Simulation summary

Q: What does DFT (PBEsol) give for Pt8In [I4/mmm]?
A: The cell volume per atom is 15.4 Å3/atom.

Task: estimate the r2SCAN+D3(BJ) result for monoclinic NbTaZr2Se4Te4 [#12].
Answer: cell volume per atom 26.1 Å3/atom

Q: What does DFT (PBEsol) give for L12 Pd3Pu?
A: The cell volume per atom is 16.4 Å3/atom.
Experimentally, it has a volume of 16.94 Å³/atom (diffraction).

Q: What does DFT (r2SCAN) give for tetragonal Mo2C [#140]?
A: The cell volume per atom is 11.8 Å3/atom.

Task: estimate the EAM (force field) result for Mo3Pt5 [Cmmm].
Answer: cell volume per atom 15.5 Å3/atom

Q: What does DFT (LDA) give for monoclinic PdPtS4 [#12] (remark: doubtful: it relaxed to a cell whose proportions differ from the given one's by over 8%)?
A: The cell volume per atom is 16.1 Å3/atom.

Task: estimate the DFT (PBEsol) result for orthorhombic ordered Si0.5Sn0.5 [#53].
Answer: cell volume per atom 26.3 Å3/atom

Q: What does DFT (r2SCAN) give for orthorhombic HfPd5CoGe4 [#38]?
A: The cell volume per atom is 15.4 Å3/atom.